r²SCAN gives the (001) facet of Ni2Co in I41/amd (slab thickness = 15.5 Å) a net magnetic moment μ of 1.14 μB per atom.

r²SCAN predicts that a sheet of Mn2NiO8 in P-3 (1 layer) has a net magnetic moment μ of 0.18 μB per atom.

N12 gives Ni2CoMn in I4/mmm a net magnetic moment μ of 1.19 μB per atom.

r²SCAN predicts that the (100) facet of uranium oxysulfide in P4/nmm (slab thickness = 5.6 Å) has a net magnetic moment μ of 0.67 μB per atom.

HISS predicts that the (110) facet of zircon-type CrEuO4 (slab thickness = 10.3 Å) has a net magnetic moment μ of 1.17 μB per atom.

TM gives MoMn2Ga in P4/mmm (remark: doubtful) a net magnetic moment μ of 1.26 μB per atom.

HISS gives the (11-20) facet of potassium hexafluoroiridate(V) in R-3m (slab thickness = 3.8 Å) a net magnetic moment μ of 0.25 μB per atom.

WC gives Fe3Ge in Fm-3m a net magnetic moment μ of 1.31 μB per atom. Experiment gives it a saturation moment per atom of 1.323 μB (saturation magnetisation).

GGA-PBEsol gives Ru3Co2Ni2 in Cm a net magnetic moment μ of 0.15 μB per atom.

mBEEF gives the (100) facet of MnCaSb2 in P4/nmm (slab thickness = 6.4 Å) (remark: not the ground state) a net magnetic moment μ of 0.67 μB per atom.

HSE gives Pt4VTa3 in Fmm2 a net magnetic moment μ of 0.11 μB per atom.

vdW-DF2 predicts that VTiTa4O12 in Cm has a net magnetic moment μ of 0.22 μB per atom.

MS-B86bl gives GaInCo4Y4 in C2 a net magnetic moment μ of 0.16 μB per atom.

SOGGA gives ScTi3Co4Ni4 in Cm a net magnetic moment μ of 0.19 μB per atom.

r²SCAN predicts that the (110) facet of NiPt2CoFe4 in P4mm (slab thickness = 7.5 Å) has a net magnetic moment μ of 2.02 μB per atom.

r²SCAN gives Cr2LaSi2C in P4/mmm a net magnetic moment μ of 0.39 μB per atom.

GGA-PBEsol predicts that the (110) facet of Ni5Pt2Fe3 in P4/mmm (slab thickness = 5.5 Å) has a net magnetic moment μ of 1.28 μB per atom.

HSE gives the (100) facet of MnBaPF in P4/nmm (slab thickness = 3.9 Å) a net magnetic moment μ of 1.09 μB per atom.

SCAN+rVV10 predicts that a (001) film of GaNiO3 (film thickness ca. 9 Å, {0001} surface in the underlying hexagonal setting, In substitution at the outermost Ga positions) has a net magnetic moment μ of 0.20 μB per atom.

HSE gives the (100) facet of MnCu2SiS4 in I-42m (slab thickness = 5.3 Å) a net magnetic moment μ of 0.62 μB per atom.

HISS predicts that a (010) film of MnIr5 (about 11 Å thick, with Pt for the outermost Ir) has a net magnetic moment μ of 0.63 μB per atom.

GGA-PBEsol gives the (110) surface of Ce4N2Se3 in C2/c (7.8 Å film) a net magnetic moment μ of 0.38 μB per atom.

r2SCAN+SOC gives the (101) facet of CoCeSb2 in P4/nmm (slab thickness = 7.8 Å) a net magnetic moment μ of 0.27 μB per atom.

r2SCAN+rVV10 predicts that Rh7CoW in Fmm2 has a net magnetic moment μ of 0.16 μB per atom.